Simulation summary

crystal & symmetry & system & method & result & experiment \\
\hline
lanthanum scandate & P3m1 & - & DFT (PBE) & crystal density 5.524 g/cm^3; average distance from each atom to its closest neighbor 2.243 Å; unit cell dimension a 3.730 Å; c 17.35 Å; mean first-shell distance ⟨R⟩ for the Sc site 2.215 Å & LaScO3 (perovskite, Pnma): density = 5.786 g/cm³ (from unit-cell volume) \\
Sn$_2$Ba$_3$Te$_7$ & I4/mmm & - & r2SCAN+D3(BJ)-ATM & cell volume per atom 37.5 Å3/atom & - \\
PdPtFe$_2$ & P4/mmm & -1% biaxial strain in the (100) plane & DFT (PBEsol) & magnetization M 1.62 Bohr magnetons per atom & - \\
silver bismuth sulfide & R$\bar{3}$m & +1.2% uniaxial strain along [11-20] & HSE06@PBE & computed E$_{gap}$ 0.97 eV & unstrained AgBiS2 (alloy, Fm-3m): band gap = 0.98 eV (295 K, UV-Vis-NIR absorption) \\
Nb$_2$SiC & P4/mmm & - & r2SCAN meta-GGA & Θ$_D$ (elastic) 579.4 K & - \\
Ru$_2$SrPbO$_6$ & Amm2 & - & DFT (PBEsol) & ΔE$_f$ -1.47 eV atom⁻¹ & - \\
Cd$_2$Si$_2$Sb$_3$I$_3$ & Cm & - & rev-vdW-DF2 & cell volume per atom 29.5 Å3/atom & - \\
In$_3$B$_3$N$_5$As & Cm & - & DFT (PBEsol) & mean distance d$_{avg}$ of the 3 nearest atoms from the In site 2.128 Å & - \\